Computed values

## MoW2S6 (Cm, No. 8), two-dimensional structure, 1 ML
DFT-LDA results
calculated bandgap energy: 1.7 eV

## Sc3In2N5 (Immm), (010) surface, 4.6 Å film
RPBE results
calculated bandgap energy: 1.1 eV

## In3AlGaN5 (Cm, No. 8)
PBE0@PBE results
calculated bandgap energy: 2.0 eV

## vacancy-ordered double perovskite Rb2SnBr6
r²SCAN results
calculated bandgap energy: 1.7 eV

## MnFeCo (P3m1), (11-20) surface, 4.8 Å film
GGA-PBE results
remark: doubtful
calculated bandgap energy: 0.0 eV

## zinc-blende HgSe (F-43m)
rSCAN results
calculated bandgap energy: 0.0 eV
measured: band gap = 0.0 eV (zero-gap material)

## ordered Na0.75Li0.25Cl (Pm-3m, No. 221)
GW (G₀W₀@PBE) results
calculated bandgap energy: 8.1 eV

## Hf3SiO8 (P-43m, No. 215)
HSE06@PBE results
calculated bandgap energy: 6.2 eV

## MoSSe (Pm, No. 6), two-dimensional structure, 2L
HSE06@PBE results
calculated bandgap energy: 1.5 eV
measured: MoSSe (P3m1): optical gap = 1.78 eV (film, 1 layer, 0 K, photoluminescence of the neutral exciton)

## Hf2InN3 (Immm, No. 71)
r²SCAN results
calculated bandgap energy: 0.0 eV

## rock-salt NaBr
HSE06@PBE results
calculated bandgap energy: 5.2 eV
measured: band gap = 7.1 eV

## ordered PbS0.5Se0.5 (P4/nmm, No. 129), (100) face, t_film = 4.3 Å
DFT-LDA results
calculated bandgap energy: 1.6 eV
measured: bulk PbS0.5Se0.5 (alloy, Fm-3m): band gap = 0.33 eV (300 K)

## InGa4AlN6 (Cm, No. 8), (010) face, t_film = 9.8 Å
PBE0@PBE results
calculated bandgap energy: 3.6 eV

## KC (Immm, No. 71), (100) face, t_film = 9.3 Å
PBE+D3 results
calculated bandgap energy: 3.0 eV

## SnS2 (I-42d, No. 122), (110) face, t_film = 7.6 Å
HSEsol results
calculated bandgap energy: 2.3 eV
measured: bulk SnS2 (berndtite, P-3m1): band gap = 2.1 eV

## Al3PAs2 (Imm2, No. 44), (010) face, t_film = 12.0 Å
GGA-PBE results
calculated bandgap energy: 1.1 eV